DFT results

InGaS3 in Cmc21, +1% uniaxial strain along [001], other dimensions held by HSE06+D3(BJ) -> calculated smallest direct gap 2.861 eV; vs lab value: unstrained InGaS3 (P61): band gap 2.73 eV (imaging spectroscopic ellipsometry)
In2Sn2O5 in P-3m1 by revTPSS -> calculated band gap 0.00 eV